DFT results

ordered Si₀.₅Sn₀.₁₂₅Ge₀.₃₇₅ [No. 215]
functional: r2SCAN
volume: 22.7 Å3/atom

beta-Y2Si2O7 [C2/m]
functional: PBEsol
volume: 13.0 Å3/atom
observed: volume = 12.92 Å³/atom (280 K, diffraction)

zincblende indium phosphide
functional: PET-MAD-S 1.6 (machine-learned potential)
volume: 25.7 Å3/atom
observed: volume = 25.27 Å³/atom (diffraction)

CaCu5-type LaCu₅
functional: PBEsol
volume: 15.2 Å3/atom